Computed values

At the HSE06+D3 level, barium magnesium niobium oxide (P3̄m1, no. 164) shows a static k value of 32.6. Measurements on it find a static permittivity of 32 (complex perovskite, ceramic, microwave frequency).
According to r²SCAN+rVV10, c-elemental silicon has a static k value of 11.7. Experimentally, Si (Fd-3m) has a static permittivity of 11.7 (cubic, 298 K).
At the PBE0 level, SrGa2S4 (Fddd) shows a static k value of 8.7. Experiment gives it a static permittivity of 14 (orthorhombic).
At the RPBE level, BiClCu₃O₈Se₂ francisite shows a static k value of 21.1.
According to r²SCAN0, double perovskite barium magnesium tungstate has a static k value of 20.0. Experimentally, it has a static permittivity of 19 (complex perovskite, at microwave frequency).
According to r²SCAN, Ba₄NaO₁₂Sb₃ (Im3̄m, no. 229) has a static k value of 23.1. Measurements on it find a static permittivity of 14.8 (cubic, at 1 MHz).
According to r²SCANh, fluorite-type strontium dichloride has a static k value of 7.2. When it is measured, the static permittivity is 9.19 (298 K).
According to GGA-PBEsol, Ba₂NbO₆Tb (I4/m, no. 87) has a static k value of 47.1. Experimentally, Ba(Tb0.5Nb0.5)O3 (alloy, complex perovskite) has a static permittivity of 39 (at microwave frequency).
According to r²SCAN, with HSE06's ε∞, cadmium selenochromite spinel has a static k value of 11.3. Measurements on it find a static permittivity of 14.2 (spinel, 295 K).
At the GGA-PBEsol level, gamma-cuprous iodide (F4̄3m, no. 216) shows a static k value of 7.8. As measured, it has a static permittivity of 6.5.
According to revPBE+D3, spinel zinc gallium oxide (Fd3̄m, no. 227) has a static k value of 11.3. When it is measured, the static permittivity is 10.5 (microwave Hakki-Coleman resonator).
At the PBE+D3 level, Li2MoO4 (R-3) shows a static k value of 5.4. Experiment gives Li2MoO4 (R-3) a static permittivity of 5.61 (rhombohedral R-3, ceramic, microwave frequency, cold sintered, 95.7% dense).
At the GGA-PBEsol level, ZB indium(III) phosphide shows a static k value of 14.4. Measurements on it find a static permittivity of 12.35 (cubic, constant stress).
According to revPBE, zincochromite (zinc chromite) has a static k value of 11.6.
According to LDA, LiZnPO4 (Cc) has a static k value of 5.8.
At the PBE0 level, grossular garnet Al₂Ca₃O₁₂Si₃ shows a static k value of 8.7. As measured, it has a static permittivity of 8.53 (grossular, 298 K).
According to BLYP, perovskite praseodymium scandium oxide has a static k value of 29.2. As measured, PrScO3 (Pnma) has a static permittivity of 29 (film, along b, microwave microscopy).
At the HSE level, monazite-type samarium orthophosphate shows a static k value of 11.3. In experiments on it, the static permittivity is 11.1 (ceramic, at microwave frequency).
At the BLYP level, fluorite cadmium(II) fluoride (Fm3̄m, no. 225) shows a static k value of 10.3. Measurements on it find a static permittivity of 8.33 (fluorite, 298 K).
According to r²SCAN+D4, delafossite copper(I) aluminate (R3̄m, no. 166) has a static k value of 9.0. Experimentally, it has a static permittivity of 9.3 (single crystal, in the basal plane, infrared reflectance and fringe fit).
At the revPBE+D3 level, rhombohedral LN (R3c, no. 161) shows a static k value of 35.0. In experiments on it, the static permittivity is 28 (single crystal, 298 K, component along modulating field).
According to HSEsol, terbium orthophosphate (I4₁/amd, no. 141) has a static k value of 8.2. Experiment gives TbPO4 (I41/amd) a static permittivity of 8.5 (ceramic, microwave frequency).
At the PBE+D3 level, rock-salt SrO (Fm-3m) shows a static k value of 19.0. Measurements on SrO (Fm-3m) find a static permittivity of 13.3 (273 K, dielectric measurement at 2 MHz).
At the r²SCANh level, α-tin(II) sulfide shows a static k value of 21.7. Measurements on it find a static permittivity of 32 (orthorhombic, distorted NaCl).